Simulation summary

Compound  Space group  Case  Method  Remark  Volume per atom [Å3/atom]  experiment
Ni2B (dinickel boride)  I4/mcm  -  MS1  -  8.5  volume 8.82 Å³/atom (diffraction)
BaLaO6RuSr  R3  -  PBE0  not the ground state  15.1  -
Cd2GeN4Si  I-4  -  PBEsol+D3(BJ)  -  12.1  -
MoN (molybdenum mononitride)  P63/mmc  (11-20) biaxial strain, ε = -2.4%  HSE06  -  9.5  unstrained MoN (P63mc): volume 10.01 Å³/atom (diffraction)
F8MgSrZn2  Cmmm  (001) biaxial strain, ε = +0.8%  r²SCAN  -  13.2  -
CuSi2P3  Cm  -  TM  -  17.6  -
In2RhZn  P4/mmm  -  PBEsol  -  17.3  -
Pb2S3SeZn2  Pm  -  OFR2  -  24.1  -